Simulation summary

monoclinic perovskite BiMnO3 (C2/c) was studied in RPBE, where its enthalpy of formation equals -1.3 eV/atom.

Within DFT (r2SCAN), Magnéli phase V4O7 is found to have an enthalpy of formation of -2.7 eV/atom. When V4O7 (P-1) is measured, the formation enthalpy is -635 kcal/mol (298 K).

Within PBE0, Laves phase CsBi2 is found to have an enthalpy of formation of -0.3 eV/atom.

Within r²SCAN+U+rVV10, CrBr3 (R-3) is found to have an enthalpy of formation of -1.0 eV/atom. Experiment gives CrBr3 (R-3) a formation enthalpy of -427 kJ/mol (298 K).

CuFeS2 (I-42d) was studied in DFT (LDA), where its enthalpy of formation equals -0.4 eV/atom. When it is measured, the formation enthalpy is -45.5 kcal/mol (298 K).

Within r²SCAN+U, h-YMnO3 (P6_3cm) is found to have an enthalpy of formation of -3.0 eV/atom.

Hf3Si2 (P4/mbm) was studied in MS2, where its enthalpy of formation equals -0.7 eV/atom.

Within optB86b-vdW, sulvanite-type Cu3NbS4 is found to have an enthalpy of formation of -0.6 eV/atom.

rock salt UN was studied in LAK, where its enthalpy of formation equals -1.5 eV/atom. In the lab, it shows a formation enthalpy of -290 kJ/mol (298.15 K).

Within r²SCAN+D3, CaC2-type KO2 is found to have an enthalpy of formation of -1.0 eV/atom. When it is measured, the formation enthalpy is -284.9 kJ/mol (298.15 K, National Bureau of Standards evaluation of measured thermochemical data).

Within r²SCANh, CdCl2 (R-3m) is found to have an enthalpy of formation of -1.4 eV/atom. When it is measured, the formation enthalpy is -391.5 kJ/mol (C19, 298.15 K).

alpha-As2Te3 (C2/m) was studied in DFT-PBE, where its enthalpy of formation equals 0.0 eV/atom. As measured, As2Te3 (C2/m) has a formation enthalpy of -38 kJ/mol.

Within HSE06+D3, Na3Li(SO4)2·6H2O (R3c) is found to have an enthalpy of formation of -1.5 eV/atom.

trirutile CoSb2O6 was studied in vdW-DF2, where its enthalpy of formation equals -1.4 eV/atom.

Within rev-vdW-DF2, L12 PdCu3 (Pm-3m) is found to have an enthalpy of formation of -0.1 eV/atom.

chalcocyanite (CuSO4) was studied in revTPSS, where its enthalpy of formation equals -1.0 eV/atom. Experiment gives CuSO4 (Pnma) a formation enthalpy of -769.9 kJ/mol (orthorhombic, 298 K).